First-principles data

Calculations on cubic sodium niobate with r²SCAN+rVV10 yield a computed electronic band gap of 2.09 eV. Measurements on it find an optical gap of 3.29 eV (cubic, powder, polymerised gel synthesis, UV-visible absorption).
With HSE06+D3, we obtain for SnSeS (No. 156) (superlattice period 2 + 2) a computed electronic band gap of 1.56 eV. When SnSeS (alloy, P-3m1) is measured, the band gap is 1.59 eV (nanostructure, diffuse reflectance).
With r²SCAN, we obtain for Ga$_{4}$InAlAu$_{2}$La$_{2}$ (No. 25) (superlattice period 1 + 1) a ρ$_{calc}$ of 8.504 g/cm^3, a mean nearest-neighbour distance of 2.705 Å, a lattice constant a of 4.383 Å, a lattice constant b of 4.398 Å, a unit cell dimension c of 11.07 Å and an average distance d$_{avg}$ from In to the 4 nearest atoms of 2.720 Å.
With GGA-PBEsol, we obtain for Eu$_{4}$As$_{2}$O (No. 139) a volume per atom of 24.2 Å^3/atom. Measurements on Eu4As2O (I4/mmm) find a volume of 26.57 Å³/atom (diffraction).
Calculations on W$_{4}$BC (No. 13) (superlattice period 1 + 1) with r²SCAN yield a ΔH$_{f}$ of -0.07 eV per atom.
With mTASK, we obtain for an isolated sheet of SnGeTe$_{2}$ (bilayer, twist angle 180°, Sn above subsurface Te) (remark: doubtful) an electron affinity χ of 4.56 eV.
Calculations on Ga$_{2}$ZnSe$_{2}$S$_{2}$ (No. 111) (superlattice period 2 + 2) with DFT-LDA (remark: doubtful: it includes the strain energy of another functional's geometry) yield a ΔH$_{f}$ of -0.69 eV per atom.
Calculations on GaYSiGe (No. 123) (superlattice period 2 + 2) with HSE yield a N(E) within ~0.4 eV of E$_{F}$ of 0.361 states/eV per atom.
Calculations on SrBaOTe (No. 129) (superlattice period 1 + 1) with HSE yield a computed electronic band gap of 2.54 eV.
Calculations on Ga$_{2}$Al$_{2}$Co$_{2}$Mn (No. 123) (superlattice period 2 + 2) with GGA-PBEsol yield a ρ$_{calc}$ of 6.712 g/cm^3, a mean nearest-neighbour distance of 2.429 Å, a lattice constant a of 3.989 Å, a unit cell dimension c of 11.39 Å, an average distance d$_{avg}$ from Ga to the 12 nearest atoms of 2.644 Å and an average distance d$_{avg}$ from Al to the 12 nearest atoms of 2.652 Å.
Calculations on W$_{3}$NbTa$_{2}$ (No. 166) with r²SCAN yield a volume per atom of 17.6 Å^3/atom.
Calculations on CoSn2 (I4/mcm) with PBEsol+DMFT yield a computed electronic band gap of 0.00 eV.
With PBEsol+DMFT, we obtain for CuCo$_{4}$Fe$_{3}$ (No. 123) a maximum dynamically screened moment of a d shell in the paramagnetic state of 2.425 μB and a largest equal-time local magnetic moment of any d shell of 2.679 μB.
Calculations on Pd$_{2}$NbTa (No. 51) (superlattice period 1 + 1) with MVS yield a N(E) within ~0.4 eV of E$_{F}$ of 0.674 states/eV per atom.
With r²SCAN+D3(BJ), we obtain for an isolated sheet of GaTeSiAs a ΔH$_{f}$ of -0.12 eV per atom.
Calculations on SnVO$_{4}$ (No. 65) (superlattice period 1 + 1) with TASK yield a magnetization M of 0.17 μ_B/atom.
With GGA-PBEsol, we obtain for GaAlN$_{2}$ (No. 156) (superlattice period 1 + 1) a volume per atom of 10.9 Å^3/atom.
With MS2, we obtain for HfTiFe3As2 (R3m) (1 + 1 superlattice) (remark: doubtful: it includes the strain energy of another functional's geometry) a ΔH$_{f}$ of -0.51 eV per atom.
With AM05, we obtain for AgCuAuS$_{2}$ (No. 123) (superlattice period 1 + 1) (remark: doubtful: it includes the strain energy of another functional's geometry) a ΔH$_{f}$ of 0.07 eV per atom.
With GGA-PBEsol, we obtain for Ni$_{8}$IrCoNb$_{2}$ (No. 115) (superlattice period 1 + 1) a volume per atom of 11.7 Å^3/atom.
Calculations on CsAuHgTeSe (Pmma) (2 + 2 superlattice) with HSE yield a computed electronic band gap of 1.88 eV.
With r²SCAN, we obtain for Cu$_{2}$Ti (No. 191) a ΔH$_{f}$ of -0.10 eV per atom.
Calculations on NbNiPt (Pmmm) (1 + 1 superlattice) with HSE (remark: doubtful: it includes the strain energy of another functional's geometry) yield a ΔH$_{f}$ of -0.55 eV per atom.
Calculations on TiHfZr$_{2}$Si$_{4}$ (No. 6) (superlattice period 1 + 1) with GGA-PBEsol yield a volume per atom of 16.5 Å^3/atom.